DFT results

PBE run on Cd4ZnTe5 (space group Cm), As substituting for Te (site 5 of 5), 1 in 15 finished: computed widest band gap in the vicinity of the Fermi level = 0.655 eV, computed E_gap (HOMO-LUMO) = 0.000 eV [experiment: Cd0.8Zn0.2Te (alloy, F-43m): optical gap 1.57 eV (300 K, transmission cut-on energy, optical transmission)]
LAK run on As2Se3 (space group No. 12), neutral missing Se atom (site 1 of 3), supercell size: 30 atoms, chemical potential limit: As-rich (remark: doubtful: it includes the strain energy of another functional's geometry) finished: formation energy = 1.06 eV
r²SCAN+D3(BJ)+SOC run on PdTiMoS6 (space group No. 8) finished: density of states N(E) averaged over approximately EF ± 0.4 eV = 0.211 states/eV per atom
r2SCAN run on C40 VSi2 (space group No. 181), (0001) surface plane, d_slab = 10.6 Å (remark: doubtful) finished: electron work function = 4.09 eV [experiment: VSi2 (P6222): work function 3.2 eV (298 K)]
HSE06 run on t-LaVO4, (100) surface plane, d_slab = 11.3 Å finished: computed minimum direct band gap = 4.585 eV
PET-OMat-S (machine-learned potential) run on Ni6CuIn3Au2 (space group No. 25) finished: cell volume per atom = 16.4 Å³ per atom
PBEsol run on L10 CoPt (space group No. 123) finished: cell volume per atom = 13.0 Å³ per atom [experiment: volume 13.34 Å³/atom (diffraction)]
PET-OMat-S (machine-learned potential) run on TaNb3N4 (space group No. 25) finished: cell volume per atom = 11.1 Å³ per atom
optB88-vdW run on TiTaAl2 (space group C2/m), Pb substituting for Al (next to 4 Al, 5 Ta and 3 Ti), 1 in 18 finished: density of states N(E) averaged over approximately EF ± 0.4 eV = 0.568 states/eV per atom
r2SCAN run on ScYO3 (space group No. 8) finished: formation energy = -3.73 eV atom⁻¹
rSCAN run on GeSiO4 (space group No. 82), In-for-Si substitution, 1-in-5 replacement (remark: doubtful: it includes the strain energy of another functional's geometry) finished: substitution energy E_sub = 7.43 eV
LDA run on wurtzite AlP (space group No. 186), (11-20) surface plane, d_slab = 3.9 Å finished: surface energy γ = 0.87 J m-2
MACE-MPA-0 (machine-learned potential) run on HfTiSi2 (space group No. 26), (010) surface plane, d_slab = 15.3 Å finished: surface energy γ = 2.24 J m-2
revPBE run on Co (space group No. 225), (001) surface plane, d_slab = 15.6 Å finished: electron work function = 4.22 eV [experiment: Co (fcc, Fm-3m): work function 5 eV]
rev-vdW-DF2 run on Mo2S3Se (space group P21/m) finished: computed bandgap energy = 0.77 eV [experiment: Mo2S3Se (alloy, P63/mmc): optical gap 1.79 eV (1 layer, photoluminescence)]
BLYP run on LuAl3 (space group No. 194), (0001) surface plane, d_slab = 9.2 Å finished: density of states N(E) averaged over approximately EF ± 0.2 eV = 0.668 states/eV per atom
r2SCAN run on vacancy-ordered double perovskite Cs2PtBr6 finished: formation energy = -1.36 eV atom⁻¹
SevenNet-0 (machine-learned potential) run on PtHg2GaPb2 (space group R-3m) (remark: doubtful: it relaxed to a cell whose proportions differ from the given one's by over 8%) finished: lowest zone-center optical phonon frequency (negative if imaginary) = 25.30 cm-1
PBE+D3(BJ) run on MnFeSeTe (space group No. 25) finished: lattice parameter a = 3.558 Å, b lattice parameter = 3.596 Å, c = 6.016 Å, calculated density = 6.847 g/cm3, nearest-neighbor distance averaged over all atoms = 2.431 Å, average spacing between adjacent layers = 6.016 Å
PET-MAD-S 1.6 (machine-learned potential) run on CSi3 (space group No. 160), (11-20) surface plane, d_slab = 4.9 Å finished: surface energy γ = 1.21 J m-2
PBEsol run on TaNb2HfC3 (space group No. 160), neutral missing Hf atom, 28 atoms per supercell finished: density of states N(E) averaged over approximately EF ± 0.4 eV = 0.414 states/eV per atom
PBEsol0 run on MgCd2S3 (space group No. 119), As-for-S substitution (next to 4 Cd), 1-in-15 replacement finished: computed E_gap (HOMO-LUMO) = 1.415 eV, total spin moment per cell = 1 μB, maximum site-projected spin moment = 0.267 μB
PBEsol run on BaNbS3 (space group No. 194) (remark: doubtful) finished: density of states N(E) averaged over approximately EF ± 0.4 eV = 0.289 states/eV per atom
PBE+D3(BJ) run on WMoSSe3 (space group No. 156), Ta-for-W substitution (next to 3 S and 3 Se), 1-in-6 replacement finished: computed E_gap (HOMO-LUMO) = 0.000 eV
PBE run on Ir2ZnSi2 (space group No. 164) finished: density of states N(E) averaged over approximately EF ± 0.4 eV = 0.306 states/eV per atom
HSE06@PBE run on Al2PAs (space group No. 156), (11-20) surface plane, d_slab = 4.0 Å finished: computed bandgap energy = 2.86 eV
PBEsol run on Ba2TiNbO6 (space group No. 123) finished: density of states N(E) averaged over approximately EF ± 0.4 eV = 0.214 states/eV per atom
MACE-MPA-0 (machine-learned potential) run on La4Mn2FeCoSn4 (space group No. 121) finished: polycrystalline shear modulus in the Voigt-Reuss-Hill approximation = 21.37 GPa, VRH Young's modulus = 56.32 GPa, maximum zone-centre phonon frequency ω_max of the modelled cell = 176.4 cm-1
PBE run on FeCoNi (space group No. 44) finished: lattice parameter a = 2.474 Å, b lattice parameter = 3.577 Å, c = 7.574 Å, calculated density = 8.596 g/cm3, nearest-neighbor distance averaged over all atoms = 2.474 Å, minimum distance between any two atoms = 2.474 Å
PBE+D3 run on MgZnSiGeO6 (space group R3), neutral Ge vacancy, 40-atom cell finished: total spin moment per cell = 4 μB, maximum site-projected spin moment = 0.331 μB
PBEsol run on CoTi, (110) film, about 12 Å thick, with Pt for the outermost Ti finished: magnetization M = 0.19 μ_B/atom
PBEsol run on K2RbCl3 (space group No. 139), S-for-Cl substitution (next to 2 K and 4 Rb), 1-in-15 replacement finished: lattice parameter a = 4.492 Å, c = 19.03 Å, ⟨dNN⟩ (dopant site, 6-fold coordination) = 3.215 Å, relative change in volume per atom = 0.547 %